First-principles data

PET-OMAD-S (machine-learned potential) run on cubic Laves phase Al2Sc finished: average volume per atom = 17.8 Å³ per atom
r²SCAN run on C (R-3m), sheet, 4 layers (remark: doubtful) finished: work function φ = 4.33 eV [experimental value: C (graphene): work function 4.5 eV (monolayer, pristine, undoped)]
r²SCAN run on B20 GaPt, (0 0 1) surface plane, 5.0 Å film (remark: doubtful) finished: near-Fermi-level density of states (DOS, window half-width ≈ 0.2 eV) = 0.429 states/eV per atom
rVV10 run on zirconium molybdenum tungsten telluride (ZrMoW2Te8) (Pm) finished: crystal density = 7.979 g/cm^3, mean distance to the closest neighbouring atom = 2.807 Å, lattice parameter a = 6.622 Å, cell parameter along the b axis = 3.597 Å, cell length c = 13.79 Å, cell angle beta (conventional cell) = 93.24 deg
r²SCAN run on hexagonal Ag2O (P-3m1), (11-20) surface, 6.2 Å film finished: theoretical energy gap = 0.00 eV [experimental value: bulk Ag2O (Pn-3m): band gap 1.4 eV]
rigid-ion Morse (force field) run on karrooite (MgTi2O5) (Cmcm) finished: average volume per atom = 11.7 Å³ per atom [experimental value: volume 11.37 Å³/atom (diffraction)]
LDA run on Co3NiSi8 (Pmmm), Fe substituting for Co (site 2 of 2), 1 in 6 finished: substitution energy E_sub = 0.45 eV
SCAN run on strontium palladium platinum arsenide (SrPdPtAs2) (Cmme), substitutional Ag on the Pt site (AgPt), 1 in 6 finished: near-Fermi-level density of states (DOS, window half-width ≈ 0.4 eV) = 0.435 states/eV per atom
PW91 run on ThCr2Si2-type As2BaPd2, (1 0 0) surface plane, 9.0 Å film finished: work function φ = 3.50 eV
GGA-PBEsol run on hafnium oxide (HfO2) (P42/nmc), neutral vacant Hf site (VHf), 48-atom cell finished: net μ_spin per cell = 4 μ_B, largest local spin magnetic moment μ_spin = 0.551 μ_B
HSE06@PBE run on GeN4Si2 (P21/m), (0 1 0) surface plane, 4.4 Å film finished: theoretical direct band gap = 1.964 eV
PBEsol0 run on GeNa4OS5Si (Cm) finished: theoretical energy gap = 3.95 eV
HSE run on copper indium telluride (CuInTe2) (I-42d), (1 1 0) surface plane, 6.5 Å film finished: theoretical energy gap = 0.82 eV [experimental value: bulk CuInTe2 (I-42d): band gap 0.93 eV (polycrystal, 295 K, diffuse reflectance)]
GGA-PBE run on gamma-Ge3N4 (Fd-3m), substitutional Al on the Ge site (AlGe) (4-fold site), 1 in 12 finished: net μ_spin per cell = 0.982 μ_B, largest local spin magnetic moment μ_spin = 0.072 μ_B
GGA-PBE run on TeSeO6 (P21/c) finished: average distance between Te and its 6 nearest neighbours = 1.966 Å, average distance between Se and its 6 nearest neighbours = 1.834 Å
WC run on hafnium zirconium titanium sulfide (HfZr2TiS8) (C222) finished: ΔEf = -1.49 eV/atom
LDA run on SnGe10Si (Pm), neutral Ge interstitial, 24-atom cell finished: near-Fermi-level density of states (DOS, window half-width ≈ 0.4 eV) = 0.194 states/eV per atom
PET-OMat-S (machine-learned potential) run on Cd3HgTe4 (Cm), (010) surface, 9.2 Å film finished: specific surface energy = 0.13 J/m²
r2SCAN+D3(BJ) run on CdI2-type Se2Sn, isolated sheet, 2 layers finished: theoretical direct band gap = 1.321 eV [experimental value: bulk Se2Sn (P-3m1): smallest direct gap 1.62 eV (optical measurement)]
GGA-PBE run on barium bismuth phosphide (Ba4BiP) (Cmcm) finished: near-Fermi-level density of states (DOS, window half-width ≈ 0.4 eV) = 0.608 states/eV per atom
LDA run on Fe-Co-Ni compound Fe2CoNi (Imm2) finished: near-Fermi-level density of states (DOS, window half-width ≈ 0.2 eV) = 1.229 states/eV per atom, average Fermi velocity = 2.266 10⁵ m/s, spin polarization near the Fermi level = -12.79 %, largest local spin magnetic moment μ_spin = 2.158 μ_B
r²SCAN run on ScTlS2 (P63/mmc) finished: theoretical energy gap = 1.20 eV [experimental value: band gap 1.51 eV (optical)]
GGA-PBEsol run on NbNi2In (P4/mmm), (110) surface, 6.6 Å film finished: specific surface energy = 1.48 J/m²
GGA-PBE run on lanthanum rhodium arsenide (LaRh2As2) (P4/nmm), (1 0 0) surface plane, 4.3 Å film finished: specific surface energy = 0.96 J/m²
WC run on Pt8GeSi3 (C2/m) (remark: doubtful: it includes the strain energy of another functional's geometry) finished: ΔEf = -0.65 eV/atom
HSE06@PBE run on aluminum oxide (Al2O3) (P3121) finished: theoretical direct band gap = 5.380 eV [experimental value: Al2O3 (α, R-3c): band gap 8.8 eV (300 K)]
BLYP run on indium scandium oxide (InScO3) (C2/m), (0 0 1) surface plane, 13.1 Å film finished: E_vac − E_VBM = 6.28 eV
LAK run on GeMoSi5W2 (C2) (remark: doubtful: it includes the strain energy of another functional's geometry) finished: ΔEf = -0.11 eV/atom
GGA-PBEsol run on Zn2CdSSe2 (P1) finished: ΔEf = -0.65 eV/atom
GGA-PBEsol run on magnesium zinc oxide (Mg3Zn2O5) (Immm), (0 0 1) surface plane, 22.5 Å film finished: specific surface energy = 2.17 J/m²
GGA-PBE run on Tc (Fm-3m), (001) surface, 7.7 Å film finished: specific surface energy = 3.01 J/m²
SCAN run on Janus SSeSn, isolated sheet, 2 layers (remark: doubtful) finished: E_vac − E_VBM = 6.67 eV